DFT results

compound & space group & case & theory & remark & result & expt. \\
\hline
Sn₃Au & P4/mmm, tetragonal & - & optB88-vdW & doubtful & mean density of states in a window of roughly ±0.2 eV centred on E_F 0.582 states/eV per atom; mean magnitude of the group velocity on the Fermi surface 7.954 10⁵ m/s & - \\
VOTe & Cmmm, orthorhombic & - & GGA-PBE & - & net magnetization 0.47 Bohr magnetons per atom & - \\
orthorhombic perovskite NbKO₃ & - & +2% biaxial strain in the (100) plane & PET-OMat-S (machine-learned potential) & - & cell volume per atom 14.1 Å³/atom & unstrained NbKO3 (Amm2): volume = 12.94 Å³/atom (diffraction) \\
Al₂GaSb₃ & P3m1, trigonal & - & GGA-PBE & - & calculated VBM–CBM gap 0.57 eV & - \\
Ta₄CN & P31m, trigonal & +0.5% biaxial strain in the (0001) plane & SevenNet-0 (machine-learned potential) & - & total energy per atom referenced to zero strain 0.676 meV/atom; mean in-plane stress σ_∥ (positive = tensile) 1.579 GPa & - \\
PbBi & P-6m2 & - & GGA-PBE & - & ΔE_f 0.05 eV/atom & - \\
AlAuSb₄O₁₂ & P2/m, monoclinic & +1.6% biaxial strain in the (010) plane, other dimensions held & GGA-PBE & - & total energy per atom referenced to zero strain 5.092 meV/atom; mean in-plane stress σ_∥ (positive = tensile) 3.906 GPa & - \\
In₂S₂Se & P3̄m1, trigonal & - & DFT-LDA & without LO-TO splitting & highest Γ-point phonon frequency 276 cm^-1 & - \\
AlMg & P6̄m2, hexagonal & - & GGA-PBE & - & bulk elastic modulus 52 GPa & - \\
Hf₂ZrPb₃O₉ & Pmm2, orthorhombic & - & r²SCAN+rVV10 & - & ΔE_f -2.79 eV/atom & - \\
InS & P6̄m2, hexagonal & - & CHGNet 0.3.0+D3(BJ) (machine-learned potential) & without LO-TO splitting & highest Γ-point phonon frequency 232 cm^-1 & InS (Pnnm): highest zone-centre phonon = 317.6 cm⁻¹ (single crystal, 300 K, Raman scattering) \\
SnSiC2 & R3m & - & SevenNet-0 (machine-learned potential) & without LO-TO splitting & highest Γ-point phonon frequency 713 cm^-1 & - \\